Simulation summary

compound, symmetry, case, functional, theoretical smallest direct gap [eV], measured
BN, F-43m, at 3 GPa, optB88-vdW, 8.893, "BN (hexagonal (layered), P63/mmc): smallest direct gap 6.42 eV (film, 300 K, photocurrent excitation spectroscopy)"
Ga₄Se₃S, -, 2D sheet, HSE06@PBE, 2.980, -
AlGa₂SbAs₂, I-4m2, -, HSE06@PBE, 1.026, -
SnGeO₄, Pnc2, -, PBEsol, 1.405, -
Mg₂LiNaF₆, Amm2, -, HSE06@PBE, 9.437, -
2H-tungsten(IV) selenide, -, pressure: 4 GPa, GFN1-xTB (tight binding), 1.961, "WSe2 (2H, P63/mmc) at ambient pressure: smallest direct gap 1.73 eV"
SnSi₂O₆, C2, "ε_[100] = +1%, uniaxial", PBE0@PBE, 6.026, -
LiNa₃I₄, P-43m, -, HSE06@PBE, 4.802, -